ordered Sn₀.₅Ge₀.₅O₂ in I-4m2, #119, +2% biaxial (001) strain at constant perpendicular cell length by HSE06 → theoretical VBM–CBM gap 2.8 eV
intermetallic Hf₂PdNi₃Al₂ in P-4m2, #115 by PET-OMat-S (machine-learned potential) → lowest optical-branch frequency at the BZ center (negative for an imaginary mode) 44.81 1/cm
intermetallic Mg₃Pt₂Au in P4/mmm, #123, +1.5% (110) biaxial strain by AM05 → V/N 16 A^3/atom
intermetallic Fe₂CoNi in F222, #22 by optB86b-vdW → electronic density of states near the Fermi level (within about 0.4 eV) 1.115 states/eV per atom, spin polarization near the Fermi level -27.34 %, maximum atom-resolved spin moment 2.512 Bohr magnetons
ScZnAsO in R-3m by HSE06 → V/N 16 A^3/atom
magnesium lead tin selenide (MgPb₃SnSe₅) in R3m, #160 by PET-OMAD-S (machine-learned potential) → bulk modulus B 51 GPa
ZnAt₂ in P-3m1, #164 by HSE06+D3 → theoretical VBM–CBM gap 2.2 eV
wurtzite InSb in P63mc, +1.5% uniaxial strain along [0001], other dimensions held by LDA (remark: without LO-TO splitting) → top zone-centre optical mode 180 1/cm [lab value: unstrained InSb (zinc blende, F-43m): highest zone-centre phonon = 180 cm⁻¹ (Raman spectroscopy)]
MgRuO₄F in C2/m, #12 by SevenNet-l3i5 (machine-learned potential) → V/N 17 A^3/atom
ordered GaAs₀.₅Sb₀.₅ in P3m1, #156, under an applied pressure of 2 GPa by GAM (remark: without LO-TO splitting) → top zone-centre optical mode 240 1/cm
Au₃SF₂ in Immm, #71, uniaxially strained by +1.6% along [100] by rVV10 (remark: without LO-TO splitting) → top zone-centre optical mode 299 1/cm
calcium gold fluoride (CaAuF₅) in P-1, #2, +1% (001) biaxial strain by r²SCAN → lowest optical-branch frequency at the BZ center (negative for an imaginary mode) 72.65 1/cm, mean high-frequency relative permittivity 2.255, direction-averaged n(0) 1.502
intermetallic SrAgSn in Imm2, #44 by PET-OMAD-S (machine-learned potential) → V/N 26 A^3/atom
tetragonal PbTiO₃, under +1.5% shear between [110] and [001] by PBEsol (remark: doubtful: it relaxed to a cell whose proportions differ from the given one's by over 8%) → lowest optical-branch frequency at the BZ center (negative for an imaginary mode) 93.82 1/cm
Mg₂GaPN₄ in Pmn2₁, #31, +1.6% (001) biaxial strain by r2SCAN+D3(BJ) (remark: without LO-TO splitting) → top zone-centre optical mode 938 1/cm
Cu₂HgSiSe₄ in I-42m, #121 by LDA (remark: without LO-TO splitting) → top zone-centre optical mode 408 1/cm